First-principles data

| Formula | Space group | System | Functional | Remark | Result |
|---|---|---|---|---|---|
| ZrCoCu (011) surface | Cmcm | nonmagnetic calculation | DFT-r2SCAN | - | surface energy σ 1.92 J/m^2 |
| delta-FeAl₃Si₂ | Pbcn | oxygen interstitial | DFT-r2SCAN | - | binding energy Eb of one inserted O atom 3.41 eV; volume change on inserting one O atom 6.4 Å^3; Δμ_tot of the cell upon incorporation of a single O atom 0.00 μ_B |
| Th₂OsGe | P2₁/m | - | r²SCAN+rVV10 | - | mean atomic volume 24.6 A^3/atom |
| GdRhTe | Pnma | - | r²SCAN+rVV10 | - | mean atomic volume 21.5 A^3/atom |
| Cd₃Te₂Se | Cc | - | DFT-r2SCAN | - | electronic contribution to the dielectric constant from r2SCAN 7.24 |
| Gd₄O₄(BO₃)Cl | P2₁/c | - | an estimate of Ce³⁺'s light (r²SCAN+U ΔSCF and a learned potential's force constants, scaled to measurement) | - | est. Ce(III) 5d-to-4f transition energy in emission 2.78 eV |
| In₇V₈ReO₃₂ | C2/m | - | DFT-r2SCAN | - | mean atomic volume 13.4 A^3/atom |
| alpha-tellurium dioxide (100) surface | P4₁2₁2 | - | r²SCAN+U+rVV10 | - | surface energy σ 0.65 J/m^2 |
| CeCuGeH | P3̄m1 | - | DFT-HSE06 | - | mean atomic volume 16.3 A^3/atom |
| Ba₂MgAsP (130) surface | Cmc2₁ | - | DFT-r2SCAN | - | surface energy σ 0.59 J/m^2 |
| V₅SiC₂ | I4/mcm | - | DFT (LDA) | - | G 193 GPa; elastic modulus (E) 469 GPa |
| Lu₆Cu₂₃ | Fm3̄m | - | DFT-r2SCAN | - | root-mean-square Fermi speed ⟨v_F²⟩^(1/2) 3.97 10⁵ m/s; unscreened plasma frequency along a 3.93 eV; plasma energy along the b direction 3.93 eV; plasma energy along the c direction 3.93 eV |
| NaCuTe | P4/nmm | - | r²SCAN+rVV10 | - | volumetric mass density 5.37 g/cc; cohesive energy 3.16 eV atom⁻¹ |
| Ba₂MoN₃ | Cmce | - | DFT-r2SCAN | - | elongation of the equilibrium morphology 1.26; Wulff shape flatness 1.2; Wulff area ratio A_{hkl}/A_total for the dominant form 37 %; mean specific surface energy of the Wulff polyhedron 0.58 J/m^2; 5 nm particle formation energy -0.901 eV atom⁻¹; Wulff crystal sphericity 0.88 |
| Hf₃TaC₄ | R3̄m | - | DFT-r2SCAN | - | volumetric mass density 13.11 g/cc; E_compound − E_competing phases 10 meV/atom; cohesive energy 8.20 eV atom⁻¹; D(EF) 0.20 per eV per atom |
| CoIrBe₂ (331) surface | Fm3̄m | - | DFT-r2SCAN | - | surface energy σ 2.59 J/m^2 |
| TaW | Fd3̄m | nickel interstitial | DFT-r2SCAN | - | volume change on inserting one Ni atom 19.2 Å^3; Δμ_tot of the cell upon incorporation of a single Ni atom 0.00 μ_B |
| Cs₂AuBr₅ | I4mm | - | DFT-HSE06 | - | calculated Eg 1.52 eV |
| Nb₅Se₂ (001) surface | I4/mmm | - | r²SCAN+D4 | - | vacuum work function 4.10 eV |
| Tl24CaHg7Br40 | I-4m2 | (110) surface | DFT-r2SCAN | - | surface energy σ 0.13 J/m^2 |
| Hf₂Mn₃Si | P6₃/mmc | - | DFT-r2SCAN | the magnetic order is undecided | maximum local moment m_max 2.68 μ_B; saturation magnetization 0.19 T; absolute DOS spin polarization at EF 2 %; FM stabilisation energy against the most favourable competing order -58 meV per magnetic atom |
| TiZnGa₂ (111) surface | P4/mmm | slab: large | RPBE | - | RPBE adsorption energy of H -0.19 eV; RPBE adsorption energy of S -1.60 eV; difference in energy of adsorption (H minus S) at the GGA-RPBE level 1.41 eV |
| Ruddlesden-Popper Sr3Fe2O6 | I4/mmm | neutral O vacancy | r²SCAN+U | - | change in total supercell magnetisation on introducing a vacancy 0.00 μ_B |
| Sc₅SeS₅ | C2/m | - | DFT-r2SCAN | - | mean specific surface energy of the Wulff polyhedron 0.59 J/m^2; Wulff area ratio A_{hkl}/A_total for the dominant form 36 %; Wulff shape flatness 1.125; elongation of the equilibrium morphology 1.04; Wulff crystal sphericity 0.80; 5 nm particle formation energy -2.040 eV atom⁻¹ |
| Cs₂PdAs₂ (010) surface | Cmcm | - | DFT-r2SCAN | - | surface energy σ 0.18 J/m^2 |
| Hf₅PdSb₃ | P6₃/mcm | - | DFT-r2SCAN | - | volumetric mass density 12.27 g/cc; E_compound − E_competing phases 10 meV/atom; cohesive energy 5.45 eV atom⁻¹; D(EF) 0.58 per eV per atom |
| BiCuTe2 | P3m1 | - | r²SCANh | - | magnetic moment per atom 0.00 μB/atom |
| KIr₂O₆ | P3̄1m | - | DFT-r2SCAN | - | G 24 GPa; elastic modulus (E) 64 GPa |
| Ba₁₅SrCu₃₂O₃₂ | I4̄m2 | - | DFT-HSE06 | - | E_form -1.43 eV atom⁻¹ |
| Sr7MnSn8F48 | Fm-3m | - | r²SCAN0 | - | E_form -3.33 eV atom⁻¹ |
| sulfuryl fluoride (SO₂F₂) | P4₁2₁2 | arsenic incorporated on the sulfur sublattice | the study of a defect (r²SCAN+rVV10, along one configuration coordinate) | - | full width at half-maximum (FWHM) of the defect-related PL band at 300 K 0.63 eV; defect electron-phonon coupling strength (Huang-Rhys S) 14.7 |
| Fe₅Ni₇ (113) surface | P4/mmm | slab: large | the study of adsorption in BEEF-vdW (on RPBE's structures) | - | BEEF-vdW ensemble spread of the H* binding energy 0.07 eV |